With DFT (PBEsol), we obtain for the (001) surface of Fe4Co (space group I4/mmm) (14.1 Å film) a specific surface energy of 3.07 J m-2.
Calculations on Ti$_{4}$VN$_{5}$ (space group Immm, orthorhombic) with DFT (PBEsol) yield a D(E) averaged from about 0.2 eV below to about 0.2 eV above E$_{F}$ of 0.499 states/eV per atom.
With PBE0@PBE, we obtain for the (010) facet of InAl$_{2}$GaAs$_{3}$Sb (space group Cm, monoclinic) (t$_{film}$ = 6.2 Å) a calculated band gap E$_{g}$ of 1.56 eV.
Calculations on a C dopant on a N site (next to 3 Al and 1 Sc) in ScGaAl$_{2}$N$_{4}$ (space group Pm, monoclinic) (+3% biaxial strain in the (010) plane ({11-20} of the parent hexagonal lattice), 1 in 16 substituted) with optB88-vdW yield a total spin moment m$_{s}$ of the cell of 0.998 μ_B and a largest single-site spin moment (m$_{max}$) of 0.318 μ_B.
Calculations on the (0001) facet of hexagonal Na$_{3}$Bi (space group P6$_{3}$/mmc, hexagonal) (t$_{film}$ = 5.6 Å) with DFT (r2SCAN) yield an average distance from each atom to its closest neighbor of 3.284 Å, a z$_{max}$ − z$_{min}$ of the slab's atomic positions of 2.780 Å and a minimum interatomic distance of 3.284 Å.
As measured, Al (Fm-3m) has a volume of 16.60 Å³/atom (diffraction). Calculations on hcp Al (space group P6$_{3}$/mmc, hexagonal) with PET-OMat-S (machine-learned potential) yield a cell volume per atom of 16.5 Å3/atom.
Calculations on a neutral Pt interstitial in SnPtTe4 (space group P2/m) (24-atom cell) with DFT (PBEsol) yield a D(E) averaged from about 0.4 eV below to about 0.4 eV above E$_{F}$ of 0.417 states/eV per atom.
With hybrid DFT (HSE06), we obtain for the (11-20) surface of ScInAl2N4 (space group P3m1) (6.6 Å film) a calculated band gap E$_{g}$ of 2.57 eV.
Calculations on the (11$\bar{2}$0) facet of NbMoCN (space group P6$_{3}$mc, hexagonal) (t$_{film}$ = 5.9 Å) with PET-MAD-S 1.6 (machine-learned potential) yield a specific surface energy of 2.86 J m-2.
With SevenNet-l3i5 (machine-learned potential), we obtain for Mg3Zn2O5 (space group R-3m) a stiffness matrix element C44 of 65.89 GPa.
With DFT (PBE), we obtain for Pb$_{3}$Ge$_{2}$Si (space group P3m1, trigonal) a cell volume per atom of 32.6 Å3/atom.
With DFT (PBEsol), we obtain for Zr3Pd4Si2 (space group P-62m) a formation energy of -0.89 eV atom⁻¹.